Calculations on Zn2(NO3)Cl3 in No. 5 with r2SCAN+rVV10 yield a G-modulus of 7.5 GPa and a modulus of elasticity in tension of 18.9 GPa. Calculations on hafnium titanate (HfTiO4) in No. 29 with r²SCAN yield a G-modulus of 75 GPa and a modulus of elasticity in tension of 195 GPa. With r2SCAN+rVV10, we obtain for CaHgOCl2 in P21/m a G-modulus of 14 GPa and a modulus of elasticity in tension of 36.8 GPa. With r²SCAN, we obtain for CsCl-type PdCu a G-modulus of 50 GPa and a modulus of elasticity in tension of 137 GPa. With r²SCAN, we obtain for Zr3GeO8 in No. 121 a G-modulus of 64.2 GPa and a modulus of elasticity in tension of 175 GPa. With r²SCAN, we obtain for IrGa2 in No. 63 a G-modulus of 83 GPa and a modulus of elasticity in tension of 215 GPa. With r²SCAN, we obtain for Sm3Ga5HfO14 in No. 1 a G-modulus of 51 GPa and a modulus of elasticity in tension of 138 GPa. With r²SCAN, we obtain for PbSm3Ga5O14 in No. 143 a G-modulus of 43 GPa and a modulus of elasticity in tension of 117 GPa. Calculations on Rh2O3(II)-type aluminium oxide with r²SCAN yield a G-modulus of 164 GPa and a modulus of elasticity in tension of 406 GPa. Experiment gives Al2O3 (R-3c) a shear modulus of 163.2 GPa (295 K, Voigt-Reuss-Hill average of measured elastic constants). Experiment gives Al2O3 (phase not stated) a Young's modulus of 386 GPa (ceramic, 99.8% alumina). With r²SCAN, we obtain for NbNi5Ga4 in No. 164 a G-modulus of 62 GPa and a modulus of elasticity in tension of 167 GPa. With r²SCAN, we obtain for PbHgO3 in No. 167 a G-modulus of 50 GPa and a modulus of elasticity in tension of 134 GPa. With r²SCAN, we obtain for YbTiN2 in No. 166 a G-modulus of 161.5 GPa and a modulus of elasticity in tension of 389 GPa.